Computed values

Within PBEsol, NaLiTa2O6 (R3) is found to have a theoretical density of 7.149 g/cc, a ⟨d_NN⟩ of 1.992 Å, an a-axis lattice constant of 5.345 Å, a c-axis lattice parameter of 13.74 Å and an average of the 6 shortest interatomic distances from the Ta site of 1.988 Å.

ordered In₀.₇₅Ga₀.₂₅As₀.₅Sb₀.₅ (Cm, #8) ((010) in-plane biaxial strain of -1.2%) was studied in PET-OMat-S (machine-learned potential), where its strain-induced change in total energy equals 2.659 meV/atom and its direction-averaged in-plane stress σ_ip (positive for tension) equals -1.119 GPa.

Co2PtNi (P4/mmm) was studied in RPBE, where its polycrystalline longitudinal sound velocity equals 5.149 km/s, its transverse elastic wave velocity in the polycrystal equals 2.816 km/s and its Θ_D (elastic) equals 402.5 K.

Sr₃AlAs₃ (Cmce, #64) (uniaxially strained by -4.5% along [100]) was studied in r2SCAN, where its atomic volume equals 28.2 A^3/atom. Experimentally, unstrained Sr3AlAs3 (Cmce) has a volume of 28.48 Å³/atom (200 K, diffraction).

Within PBE, WO₃ (P4/nmm, #129) is found to have a modulus of rigidity (Hill average) of 92.02 GPa, a Young's modulus (Voigt–Reuss–Hill average) of 229.5 GPa and a ΔE (vs. Pm3̄m phase) of -27.80 meV/atom.

Cr6RuRhN2 (P4/mmm) was studied in PBE, where its atomic volume equals 11.0 A^3/atom.

Within PBE, rocksalt ScP (under 4 GPa pressure) is found to have a near-Fermi-level density of states (DOS, window half-width ≈ 0.2 eV) of 0.128 states/eV per atom.

Within PBEsol, HfRuMoN₃ (I4mm, #107) is found to have an a-axis lattice constant of 3.123 Å, a c-axis lattice parameter of 13.08 Å, a theoretical density of 10.87 g/cc, a ⟨d_NN⟩ of 2.030 Å, a shortest bond length from Mo to its first coordination sphere of 1.925 Å and a largest Mo–ligand distance in the first coordination shell of 1.925 Å.